Mg2LaSbO6 in R3 by r²SCAN → Debye temperature from elastic constants 500.6 K
PbZn3SSe3 in #25, +1.5% axial strain along [010] at fixed cross-section by TASK → calculated E_g 1.89 eV
Ag2CuPS4 in Ama2 by DD-RSH-CAM → calculated E_g 2.64 eV
Ti2Fe2Rh2GaAl in #115, [100]–[001] shear strain: +6.75% by PBEsol → calculated E_g 0.00 eV
antiperovskite La3InN in Pm-3m, +4.5% biaxial strain in the (001) plane, other dimensions held by WC+SOC → density of electronic states g(E) within roughly 0.2 eV on either side of the Fermi level 0.563 states/eV per atom
ErCoAlGa in #36 by PBEsol → atomic volume 16.6 Å³/atom
GaAl3SbPAs2 in #44, ordering with Imm2 symmetry, 100% of pairs unlike by r²SCAN → E_f -0.49 eV atom⁻¹
Ti2FePd9 in #123 by r²SCAN → K_0 192 GPa
VWS3Se in #160 by r²SCAN+D3(BJ) → density of electronic states g(E) within roughly 0.2 eV on either side of the Fermi level 0.129 states/eV per atom, spin polarization ratio near the Fermi energy -66.75 %, maximum site-projected spin moment 1.000 Bohr magnetons
Mn4AuSn5 in #123 by r²SCAN (remark: doubtful: it includes the strain energy of another functional's geometry) → E_f 0.26 eV atom⁻¹
Cd6S2SeTe3 in P3m1, -0.8% biaxial strain in the (10-10) plane by HSE06 → lattice constant c 21.60 angstrom, ρ 5.436 g/cm³, mean nearest-neighbor separation 2.656 angstrom, shortest bond length from Te to its first coordination sphere 2.778 angstrom, maximum first-shell Te–neighbour separation r_max 2.824 angstrom, strain along the (10-10) plane normal 0.788 %
Ta2Rh2GaAl in #187 by PBEsol → elastic stiffness constant C33 361.2 GPa, elastic stiffness constant C44 29.01 GPa, VRH Poisson's ratio 0.368, v_L (polycrystal) 4.883 km s⁻¹, v_t (polycrystal) 2.232 km s⁻¹, Debye temperature from elastic constants 304.3 K
Ca2AsI in #156 by PBEsol (remark: without LO-TO splitting) → highest optical phonon frequency at Γ 235 cm^-1
Y4PtGa3 in Imm2, at 0.5 GPa by r²SCAN → atomic volume 23.3 Å³/atom
D022 TaAl3 in I4/mmm by MACE-MPA-0 (machine-learned potential) → atomic volume 15.3 Å³/atom; vs experiment: volume 15.75 Å³/atom (293 K, diffraction)
Ta5Pd2 in #139 by r²SCAN → lattice constant a 3.286 angstrom, lattice constant c 22.21 angstrom, ρ 15.47 g/cm³, mean nearest-neighbor separation 2.773 angstrom
CuS2C2O6F6 in #2, uniaxially strained by -0.5% along [010] by SevenNet-0+D3(BJ) (machine-learned potential) → atomic volume 12.7 Å³/atom; vs experiment: unstrained CuS2C2O6F6 (P-1): volume 13.02 Å³/atom (diffraction)
CaWO4 in I41/a by r²SCAN → elastic stiffness constant C33 135.6 GPa, elastic stiffness constant C44 34.13 GPa, VRH Poisson's ratio 0.305, v_L (polycrystal) 4.720 km s⁻¹, v_t (polycrystal) 2.498 km s⁻¹, Debye temperature from elastic constants 352.8 K; vs experiment: C33 127 GPa (tetragonal, single crystal, 298 K), C44 33.7 GPa (scheelite, single crystal, 298 K), Poisson's ratio 0.299 (tetragonal, 293 K, Hill average of single-crystal elastic constants), longitudinal speed of sound 4.553 km/s (tetragonal, 295 K, Hill average of measured adiabatic single-crystal elastic constants), transverse speed of sound 2.466 km/s (tetragonal, 293 K, Hill average of single-crystal elastic constants), Debye temperature 355 K
LaScPtCoZn4 in #38 by PET-OMat-S (machine-learned potential) → Hill shear modulus 24.10 GPa, E_VRH 65.84 GPa, VRH Poisson's ratio 0.366, v_L (polycrystal) 3.788 km s⁻¹, v_t (polycrystal) 1.743 km s⁻¹, Debye temperature from elastic constants 221.9 K
TiVB2 in #14 by PBEsol → E_f -0.87 eV atom⁻¹
Nb2Mn3Rh in #194 by PBEsol → density of electronic states g(E) within roughly 0.4 eV on either side of the Fermi level 1.101 states/eV per atom
InB3N2As2 in Pmm2 by HSEsol → calculated E_g 0.42 eV
Pd3Al in Cmmm by LDA → atomic volume 14.0 Å³/atom
Ti3MoAl2 in #164 by EAM (force field) → elastic stiffness constant C44 24.78 GPa, VRH Poisson's ratio 0.365, v_L (polycrystal) 5.611 km s⁻¹, v_t (polycrystal) 2.586 km s⁻¹, Debye temperature from elastic constants 332.9 K
Cd3Zn2Se4Te in R3m by BEEF-vdW → atomic volume 29.2 Å³/atom
W3Se4 in #148 by GFN1-xTB (tight binding) → elastic stiffness constant C44 30.11 GPa, VRH Poisson's ratio 0.304, v_L (polycrystal) 2.380 km s⁻¹, v_t (polycrystal) 1.264 km s⁻¹, Debye temperature from elastic constants 152.5 K
TaTiCo2 in Pmmm, P4/mmm order by r²SCAN (remark: doubtful: the cells may be in different spin or electronic states, so their differences needn't come from the stated change) → density of electronic states g(E) within roughly 0.4 eV on either side of the Fermi level 1.330 states/eV per atom, relative energy E_rel (reference: Pmmm ordering) 210.1 meV atom⁻¹
Sc6Zn5Al in #65 by N12 → atomic volume 18.4 Å³/atom
MgLa3O in #221, uniaxially strained by +1% along [001] by OFR2 → density of electronic states g(E) within roughly 0.2 eV on either side of the Fermi level 0.789 states/eV per atom
Sn2SiGe2 in #160, under biaxial strain of -1.2% in the (0001) plane by PBEsol → density of electronic states g(E) within roughly 0.2 eV on either side of the Fermi level 0.137 states/eV per atom, E(ε) − E(0) 2.895 meV atom⁻¹, avg. in-plane stress (+ = tension) -1.420 GPa
Ga4TeS3 in #6, [100]–[010] shear strain: +2.25% by r²SCAN+D3(BJ) → hole effective mass (harmonic mean over directions) 0.434 m₀, E(ε) − E(0) 1.436 meV atom⁻¹, σ_shear 0.855 GPa
WGa12 in Im-3 by PBEsol → E_f -0.03 eV atom⁻¹